{"compound": "CuPt-ordered GaAlAs2", "system": "(11-20) facet, 16.1 Å film", "method": "HSE06@PBE", "valence band maximum below the vacuum level [eV]": 5.48}
{"compound": "zircon-type LuPO4", "space_group": "I41/amd", "system": "(110) surface, 7.2 Å film", "method": "PBE+D3", "valence band maximum below the vacuum level [eV]": 7.27}
{"compound": "BN", "space_group": "Fmm2", "system": "atomically thin sheet, 5 layers", "method": "DFT (LDA)", "valence band maximum below the vacuum level [eV]": 6.16}
{"compound": "MoS2", "system": "neutral Mo vacancy in a sheet, under +1.2% of biaxial strain in its plane, 36-atom cell", "method": "revTPSS", "valence band maximum below the vacuum level [eV]": 5.74}
{"compound": "CsCl", "system": "(110) surface slab, about 14 Å thick", "method": "r2SCAN+D4", "valence band maximum below the vacuum level [eV]": 5.67}
{"compound": "ScInGa2O6", "space_group": "P-3m1", "system": "(10-10) facet, 8.6 Å film", "method": "DFT-PBEsol", "valence band maximum below the vacuum level [eV]": 6.38}
{"compound": "Mo3WSe8", "system": "atomically thin sheet", "method": "DFT (LDA)", "valence band maximum below the vacuum level [eV]": 5.52}
{"compound": "KH", "space_group": "Fm-3m", "system": "(110) facet, 11.9 Å film", "method": "rev-vdW-DF2", "valence band maximum below the vacuum level [eV]": 3.58}
{"compound": "GeTiO3", "space_group": "R-3", "system": "atomically thin sheet, 1 layer", "method": "rVV10", "valence band maximum below the vacuum level [eV]": 5.86}
{"compound": "CaBe2As2", "space_group": "P-3m1", "system": "(11-20) facet, 9.5 Å film", "method": "optB86b-vdW", "valence band maximum below the vacuum level [eV]": 4.12}
{"compound": "Zn3O2S", "space_group": "Imm2", "system": "(100) facet, 3.5 Å film", "method": "HSE06@PBE", "valence band maximum below the vacuum level [eV]": 7.53}
{"compound": "m-HfO2", "system": "(001) facet, 13.2 Å film", "method": "HSE06+D3(BJ)", "valence band maximum below the vacuum level [eV]": 8.10}
{"compound": "As2S3", "space_group": "P2_1/c", "system": "atomically thin sheet, 2 layers", "method": "HSE06@PBE", "valence band maximum below the vacuum level [eV]": 6.25}
{"compound": "3C-SiC", "space_group": "F-43m", "system": "(110) surface, 15.5 Å film, hydrogen-capped", "method": "HSE06@PBE", "valence band maximum below the vacuum level [eV]": 5.65}
{"compound": "BaTa2O6", "space_group": "Pbam", "system": "(100) facet, 6.1 Å film", "method": "DFT-PBEsol", "valence band maximum below the vacuum level [eV]": 5.69}
{"compound": "Al4P3As", "space_group": "R3m", "system": "(11-20) facet, 9.8 Å film", "method": "DFT-r2SCAN", "valence band maximum below the vacuum level [eV]": 5.84}
{"compound": "CrSiTe3", "space_group": "R-3", "system": "atomically thin sheet, 1 layer", "method": "rev-vdW-DF2", "valence band maximum below the vacuum level [eV]": 5.13}
{"compound": "In2TeSe", "space_group": "R3m", "system": "atomically thin sheet, 2 layers", "method": "r2SCAN+D4", "remark": "doubtful", "valence band maximum below the vacuum level [eV]": 5.31}
{"compound": "ZrO2", "space_group": "P42/nmc", "system": "(100) surface, 7.2 Å film", "method": "HSE06@PBE", "valence band maximum below the vacuum level [eV]": 7.04}
{"compound": "SrCuSb", "space_group": "P6_3/mmc", "system": "(11-20) facet, 8.9 Å film", "method": "WC", "valence band maximum below the vacuum level [eV]": 3.50}
{"compound": "TiO2", "system": "(001) film, about 9 Å thick", "method": "DFT-PBEsol", "valence band maximum below the vacuum level [eV]": 6.64}
{"compound": "α-quartz SiO2", "system": "(0001) facet, 5.5 Å film", "method": "DFT-PBE", "valence band maximum below the vacuum level [eV]": 8.52, "experimental value": "SiO2 (amorphous): ionisation energy = 9.4 eV"}
{"compound": "WMoS4", "space_group": "Cm", "system": "atomically thin sheet, 2 layers", "method": "PBE+D3(BJ)", "remark": "doubtful", "valence band maximum below the vacuum level [eV]": 5.35}
{"compound": "orthorhombic GeSe", "system": "atomically thin sheet, 2 layers", "method": "DFT-PBE", "valence band maximum below the vacuum level [eV]": 4.50, "experimental value": "GeSe (orthorhombic layered, Pnma): ionisation energy = 5.48 eV (XPS)"}
{"compound": "1T-SnSe2", "space_group": "P-3m1", "system": "atomically thin sheet, 2 layers", "method": "PBE+D3(BJ)", "valence band maximum below the vacuum level [eV]": 5.93}
{"compound": "C", "space_group": "Fd-3m", "system": "(111) surface, 6.2 Å film, hydrogen-capped", "method": "HSE06@PBE", "valence band maximum below the vacuum level [eV]": 4.41}
{"compound": "In2Ga2As3Sb", "space_group": "R3m", "system": "(11-20) facet, 4.2 Å film", "method": "DFT-PBEsol", "valence band maximum below the vacuum level [eV]": 5.10}
{"compound": "MgZnTe2", "space_group": "R3m", "system": "(11-20) surface, 11.0 Å film", "method": "DFT-r2SCAN", "valence band maximum below the vacuum level [eV]": 5.73}
{"compound": "chalcopyrite CdGeAs2", "system": "(110) facet, 4.2 Å film", "method": "DFT-PBEsol", "valence band maximum below the vacuum level [eV]": 5.36}
{"compound": "HfSiO4", "space_group": "Pmn2_1", "system": "(100) facet, 8.9 Å film", "method": "revPBE", "valence band maximum below the vacuum level [eV]": 5.37}
{"compound": "ZnSiN2", "space_group": "P3m1", "system": "(11-20) facet, 7.7 Å film", "method": "DFT (LDA)", "valence band maximum below the vacuum level [eV]": 5.56}
{"compound": "GaAlSbAs", "space_group": "R3m", "system": "(11-20) facet, 4.2 Å film", "method": "DFT (LDA)", "valence band maximum below the vacuum level [eV]": 5.26}